First-principles data

indium(I) bromide (No. 225) | optB88-vdW | average volume per atom 36.8 Å³ per atom [lab value: InBr (Cmcm): volume = 32.67 Å³/atom (diffraction)]
CuAsS (P-3m1), -0.8% biaxial strain in the (10-10) plane | MACE-MPA-0 (machine-learned potential) | average volume per atom 19.7 Å³ per atom [lab value: unstrained CuAsS (Pnma): volume = 19.35 Å³/atom (298 K, diffraction)]
Ti₂NbRhAl₄ (No. 47) | SevenNet-0 (machine-learned potential) | average volume per atom 15.8 Å³ per atom
zinc-blende gallium nitride, +1.2% biaxial strain in the (110) plane | r2SCAN | average volume per atom 11.6 Å³ per atom [lab value: unstrained GaN (P63mc): volume = 11.52 Å³/atom (diffraction)]
InB₃As₄ (No. 160), at 10 GPa | GFN1-xTB (tight binding) | average volume per atom 14.2 Å³ per atom
HgZn₃SSe₃ (No. 8) | r2SCAN | average volume per atom 23.4 Å³ per atom
AgHg₂GaS₄ (No. 121), +2% biaxial strain in the (001) plane | LDA | average volume per atom 22.7 Å³ per atom
W₃VCN (No. 44) | r2SCAN | average volume per atom 11.8 Å³ per atom
Hg₆ZnS₂Se₅ (No. 160) | r2SCAN+rVV10 | average volume per atom 27.0 Å³ per atom
iron (No. 225) | TM (remark: doubtful) | average volume per atom 10.0 Å³ per atom [lab value: volume = 11.58 Å³/atom (diffraction)]
chromium disilicide (No. 70) | r2SCAN+rVV10 | average volume per atom 11.5 Å³ per atom [lab value: CrSi2 (P6422): volume = 12.02 Å³/atom (diffraction)]
Na₂MnSnCl₆ (No. 146) | PET-OMat-S (machine-learned potential) | average volume per atom 26.2 Å³ per atom